Formula & Space group & System & Functional & Remark & Result & experiment \\
\hline
LiNbO3-type TiFeO3 & - & - & r2SCAN+rVV10 & doubtful: it includes the strain energy of another functional's geometry & ΔH_f -2.59 eV atom⁻¹ & TiFeO3 (ilmenite, R-3): formation enthalpy = -1231.9 kJ/mol (298 K, internally consistent dataset, optimised value) \\
CuFe5Se6 & P-3m1 & -1% uniaxial strain along [11-20] & SevenNet-l3i5 (machine-learned potential) & - & strain energy 0.275 meV/atom; uniaxial stress σ (positive in tension) -0.569 GPa & - \\
ordered PbZr0.5Ti0.5O3 & No. 8 & - & DFT-PBEsol & - & hole effective mass (harmonic mean over directions) 0.521 m_0; Hill shear modulus 31.81 GPa; polycrystalline Young's modulus (Hill) 87.54 GPa; ν_H 0.376; longitudinal sound velocity v_l (polycrystalline) 4.489 km/s & PbZr0.5Ti0.5O3 (alloy): shear modulus = 30 GPa (ceramic, sample possibly porous) \\
CsGeCl3 & No. 160 & - & PBEsol+D3 & doubtful: this method may have relaxed the cell to another structure than the given one & theoretical electronic band gap 0.63 eV & - \\
cubic ZnS & - & sheared by +1.2% between the [001] and [110] axes & GW (G0W0@PBE) & - & theoretical minimum direct band gap 3.337 eV & unstrained ZnS (cubic, F-43m): band gap = 3.68 eV (298 K) \\
Zn2Hg2S3Se & Pmm2 & +1.6% uniaxial strain along [100] & DFT-PBE & - & volume per atom 24.3 A^3/atom & - \\
cubic CaNbO3 & - & - & DFT-PBEsol & - & ΔH_f -2.86 eV atom⁻¹ & - \\
Ga4P2AsSb & R3m & - & GFN1-xTB (tight binding) & without LO-TO splitting & highest optical phonon frequency at Γ 330 cm-1 & - \\
InGa2P3 & No. 156 & biaxial ε_∥ = -2.4%, (11-20) plane & DFT-PBE & - & volume per atom 21.9 A^3/atom & - \\
Nb5V2Ni6 & No. 166 & - & DFT-PBE & - & ΔH_f -0.18 eV atom⁻¹ & - \\
MnCu3 & No. 65 & -1.5% [010] uniaxial strain & DFT-PBEsol & not the ground state & magnetization M 0.88 μ_B/atom & - \\
CuO & No. 64 & biaxial ε_∥ = -1.2%, (001) plane & r2SCAN+rVV10 & - & volume per atom 9.8 A^3/atom & unstrained CuO (C2/c): volume = 9.85 Å³/atom (diffraction) \\
LaGa2 & P6/mmm & - & DFT (LDA) & - & volume per atom 22.6 A^3/atom & volume = 23.71 Å³/atom (diffraction) \\
HfSi4C3Ge2 & No. 156 & - & DFT-PBEsol & - & crystal density 5.713 g/cm³; mean distance to the closest neighbouring atom 2.077 Å; lattice parameter a 3.099 Å; unit-cell edge length c 16.50 Å; mean Hf-site bond distance (CN = 10) 2.970 Å & - \\
L12 Pt3Ni & Pm-3m & -0.5% biaxial strain in the (001) plane & MEAM (force field) & - & volume per atom 14.0 A^3/atom & - \\
Al3AsSb2 & No. 44 & biaxial ε_∥ = -3%, (001) plane & DFT-PBE & - & longest Sb–neighbour distance in the first coordination sphere 2.665 Å; lattice strain Δd/d_0 of the (001) planes 2.784 % & - \\